rock-salt YN (Fm-3m), (110) surface, 5.1 Å film by SCAN (remark: doubtful: it includes the strain energy of another functional's geometry) => surface energy per unit area 2.79 J/m^2
lanthanum iridium germanide (LaIrGe3) (I4mm, No. 107), neutral iridium antisite on the germanium site (Ir_Ge) (4-fold site), 25-atom cell, from the pure elements by PET-MAD-S 1.6 (machine-learned potential) => ΔEf 1.05 eV
gray antimony (Sb) by LDA (remark: doubtful) => electronic density of states near the Fermi level (within about 0.4 eV) 0.162 states/eV per atom
potassium iron selenide (KFeSe2) (C2/c, No. 15), neutral potassium vacancy (V_K), 32-atom cell by r²SCAN => mean outward NN displacement Δr around the defect 0.055 Å, greatest distance moved by any host atom 0.206 Å
VWN2 (Imm2) by PBEsol => transverse acoustic velocity vT in polycrystalline form 4.606 km s⁻¹, elastic-constant Debye temperature TD 724.3 K
ordered PbHf0.25Zr0.75S3 (Pm, No. 6) by WC (remark: doubtful: it includes the strain energy of another functional's geometry) => formation enthalpy -1.17 eV per atom
SnSiTe (P4/nmm, No. 129) by rVV10 => electronic density of states near the Fermi level (within about 0.4 eV) 0.475 states/eV per atom
calcium zirconium antimonide (CaZrSb2) (R-3m, No. 166) by PBE => lattice parameter along the a axis 4.209 Å, c-axis length 22.12 Å, density ρ 5.502 g cm⁻³, average nearest-neighbor distance ⟨dNN⟩ 3.003 Å, shortest nearest-neighbor distance 2.954 Å
BiSb3Se4Te2 (Pm, No. 6), isolated sheet, 2 layers by HSE06@PBE => conduction band minimum below the vacuum level 4.54 eV
ordered Ge0.75Si0.25 (P1, No. 1) by r²SCAN => lattice parameter along the a axis 3.966 Å, b 6.871 Å, c-axis length 10.48 Å
PdNiGeSi (Pmn2_1, No. 31), (010) slab, 10.9 Å film by PBE => electronic density of states near the Fermi level (within about 0.2 eV) 0.414 states/eV per atom
Sb2Se3 (Pnma) by HSE03 => calculated bandgap energy 1.07 eV; vs observed: band gap = 1.2 eV (orthorhombic, 0 K, approximate)
Ga2PAs (P3m1) by PBE => atomic volume 22.2 Å3/atom
Pb6SSe3Te2 (P3m1, No. 156), neutral sulfur vacancy (V_S), 48-atom cell by r²SCAN => calculated largest gap near EF 0.202 eV, calculated gap between the highest occupied and lowest unoccupied levels 0.196 eV
Cu2Sb-type manganese aluminum germanide, (100) slab, 7.7 Å film by LDA => electronic density of states near the Fermi level (within about 0.2 eV) 0.603 states/eV per atom, spin polarisation in the vicinity of the Fermi level -9.81 %, highest spin magnetic moment among all atomic sites 3.102 μB
L10 PdAu (P4/mmm), (110) surface, 12.0 Å film by PBEsol => surface energy per unit area 1.58 J/m^2
ordered In0.5Ga0.5AlO3 (Cm, No. 8), neutral aluminum vacancy (V_Al) (6-fold site), 30-atom cell, from the pure elements by LDA (remark: doubtful: it includes the strain energy of another functional's geometry) => ΔEf 12.98 eV
titanium orthosilicate (P2, No. 3), aluminum substitutional on titanium (Al_Ti) (site 2 of 2), 1 in 6 by r²SCAN => net spin magnetic moment per cell 1 μB, highest spin magnetic moment among all atomic sites 0.127 μB
Hf2ZrSi3N8 (P1, No. 1) by PBEsol => orientationally averaged effective hole mass (harmonic average) 1.566 m0, polycrystalline shear modulus in the Voigt-Reuss-Hill approximation 72.92 GPa, Young's modulus (Voigt–Reuss–Hill average) 189.7 GPa, highest Gamma-point phonon wavenumber of the calculated cell 893.3 cm⁻¹, energy relative to the composition-weighted average of Hf3Si3N8 and Zr3Si3N8 in their R3 forms 0.275 meV per atom, ν (Hill average) 0.301
yttrium fluoride (Pnma, No. 62), (010) slab, 6.9 Å film by PBE0@PBE => calculated direct band gap 10.12 eV
InS (P63/mmc), sheet, 1 layer by PBEsol => calculated direct band gap 1.876 eV; vs observed: bulk InS (β, orthorhombic): smallest direct gap = 2.58 eV
ordered Ge0.75Si0.25O2 (P2/m, No. 10) by r²SCAN => calculated largest gap near EF 2.480 eV, calculated gap between the highest occupied and lowest unoccupied levels 2.480 eV
strontium tin sulfide (Sr2SnS4) (Ama2, No. 40), neutral sulfur antisite on the tin site (S_Sn), 28-atom cell by HSE06@PBE => calculated largest gap near EF 2.164 eV, calculated gap between the highest occupied and lowest unoccupied levels 2.164 eV
Mg5HgSTe3Se2 (Cm) by PBEsol => orientationally averaged effective hole mass (harmonic average) 0.384 m0, energy relative to the composition-weighted average of Mg5HgSTe5 and Mg5HgSSe5 in their Cm forms 12.63 meV per atom
Zr3Mo3Si2 (R32), under -2% of biaxial strain in the (0001) plane ({111} on the underlying cubic axes) by PBEsol => lattice parameter along the a axis 7.100 Å, c-axis length 8.925 Å
InHF2 (P4/mmm), neutral H vacancy, 32-atom cell by PBE => mean outward NN displacement Δr around the defect 0.205 Å, greatest distance moved by any host atom 0.221 Å
tetragonal tungsten disilicide (I4/mmm, No. 139) by PBE => atomic volume 13.7 Å3/atom; vs observed: volume = 13.48 Å³/atom (diffraction)
TaNb2CN2 (Immm, No. 71) by AM05 => electronic density of states near the Fermi level (within about 0.2 eV) 0.443 states/eV per atom
InGaAs2 (Cm) by r2SCAN+D3(BJ) => calculated direct band gap 0.362 eV; vs observed: Ga0.5In0.5As (alloy, F-43m): band gap = 0.81 eV
Ga3AsSb2 (Cmc2_1, No. 36), silicon substitutional on gallium (Si_Ga) (site 2 of 3), 16.7% Si by r²SCAN => calculated gap between the highest occupied and lowest unoccupied levels 0.000 eV
lutetium telluride (Lu8Te) (P-62m, No. 189), lanthanum substitutional on lutetium (La_Lu) (13-fold site), 1 in 24 by r²SCAN => electronic density of states near the Fermi level (within about 0.4 eV) 0.937 states/eV per atom
ordered Mg0.6Zn0.4O (R-3m, No. 166), neutral magnesium vacancy (V_Mg) (site 1 of 2), 40-atom cell by PBE0 (remark: doubtful) => calculated largest gap near EF 3.508 eV, net spin magnetic moment per cell 2 μB